formula	symmetry	system	method	remark	result	observed
Ba2 Cl2 Mg1 S2	I4/mmm	-	DD-RSH-CAM	-	computed band gap 4.56 eV	-
CsRbLi2Zn2O4	C222	-	DSH	-	computed smallest direct gap 5.813 eV	-
Al1 Ga1	P-6m2	-	PBEsol	-	density of states within about 0.2 eV of the Fermi level 0.425 states/eV per atom; Drude plasma energy (mean over directions) 13.07 eV; Drude plasma energy (in the basal plane) 12.71 eV; Drude plasma energy (along c) 13.76 eV; resistivity times mean free path, ρλ (mean over directions) 4.779 10⁻¹⁶ Ω m²; resistivity times mean free path, ρλ (in the basal plane) 5.031 10⁻¹⁶ Ω m²	-
Al3 Bi3 Cd2 Se3 Zn1	Cm	-	PBEsol	-	bulk modulus 47 GPa	-
Co1 Cu5	P4/mmm	in the CoPt$_{5}$ lattice	LDA	-	net moment 0.29 μB/atom	-
Ba2 O1 Po1	P4/nmm	-	LDA	without LO-TO splitting	top optical phonon 393 cm-1	-
Rh2CuNi3	Cmmm	-	LDA	doubtful: it includes the strain energy of another functional's geometry	energy of formation 0.15 eV/atom	-
Mn$_{3}$PtN antiperovskite	-	-	SevenNet-0 (machine-learned potential)	not the ground state	volume 12.3 Å³/atom	volume 12.53 Å³/atom (diffraction)